crystal & space group & system & theory & remark & result & experiment \\
\hline
Ga$_{3}$AsSb$_{2}$ & I$\bar{4}$m2, No. 119 & - & DFT (r2SCAN) & - & mean atomic volume 26.8 Å³ per atom & - \\
vanadium disilicide (VSi$_{2}$) & I4/mmm, No. 139 & - & DFT (PBEsol) & - & N(E) within ~0.2 eV of E$_{F}$ 0.402 states/eV per atom; ⟨v$_{F}$⟩ 5.035 10⁵ m/s & - \\
Al$_{2}$PAs & R$\bar{3}$m, No. 166 & - & DFT (PBEsol) & - & electronic DOS g(E$_{F}$) 0.318 states/eV per atom; Voigt–Reuss–Hill shear modulus 48.64 GPa; isotropic Young's modulus in the Voigt–Reuss–Hill (VRH) scheme 125.3 GPa; second-order elastic constant C$_{11}$ 160.6 GPa; second-order elastic constant C$_{12}$ 63.70 GPa; second-order elastic constant C$_{13}$ 72.07 GPa & - \\
NbNiGe$_{2}$Si$_{2}$ & C2, No. 5 & - & DFT (r2SCAN) & - & formation energy from the elements 0.08 eV/atom & - \\
WMoFeB$_{2}$ & Cmmm, No. 65 & - & SevenNet-l3i5 (machine-learned potential) & without LO-TO splitting & highest phonon wavenumber at q = 0 (without LO–TO splitting) 570 cm^-1 & - \\
Pb$_{2}$SeTe & P2/m, No. 10 & ordered P2/m structure & MACE-MPA-0 (machine-learned potential) & - & formation energy from the elements -0.49 eV/atom & - \\
Co2IrAg & Pmm2 & - & MACE-MPA-0 (machine-learned potential) & - & mean atomic volume 13.9 Å³ per atom & - \\
2H-MoTe2 & P63/mmc & - & GW (G0W0 from PBEsol) & - & calculated band-gap energy 1.03 eV & band gap = 0.88 eV (2H, 300 K, infrared measurement at ambient conditions) \\
InGaSeTe & P$\bar{6}$m2, No. 187 & at 1 GPa & PBE+D3(BJ) & - & unit-cell parameter a 4.023 angstrom; c lattice constant 16.32 angstrom; density 5.681 g/cm^3; mean NN distance 2.632 angstrom; minimum distance from Te to its nearest neighbors 2.784 angstrom; distance from tellurium to the furthest atom in its first coordination sphere 2.784 angstrom & - \\
LaFeGa2O6 & I-42m & - & DFT (PBEsol) & - & density 6.636 g/cm^3; mean NN distance 2.012 angstrom; unit-cell parameter a 5.347 angstrom; c lattice constant 7.532 angstrom; mean bond length between the Ga site and its 6 nearest neighbours 1.962 angstrom & - \\
rhombohedral BaTiO3 & R3m & +2% biaxial strain in the (0001) plane, other dimensions held & AM05 & - & electron effective mass 2.11 m_0 & unstrained BaTiO3 (phase not stated): electron mass = 10 m_e (smallest effective mass, slightly oxygen-deficient) \\
Ga$_{4}$Sb$_{3}$P & P$\bar{4}$3m, No. 215 & - & DFT (LDA) & doubtful: it includes the strain energy of another functional's geometry & formation energy from the elements -0.16 eV/atom & - \\
thallium calcium chloride (TlCaCl$_{3}$) & Pm$\bar{3}$m, No. 221 & - & DFT (LDA) & - & calculated E$_{g}$^dir 4.027 eV & - \\
CsCl-type LaHg & - & - & DFT (r2SCAN) & - & formation energy from the elements -0.58 eV/atom & - \\
BaSrZrPbO$_{6}$ & Pmm2, No. 25 & - & DFT (r2SCAN) & - & formation energy from the elements -2.72 eV/atom & - \\
Mo$_{4}$SSe$_{5}$Te$_{2}$ & P3m1, No. 156 & - & PET-OMat-S+D3(BJ) (machine-learned potential) & - & mean atomic volume 20.5 Å³ per atom & - \\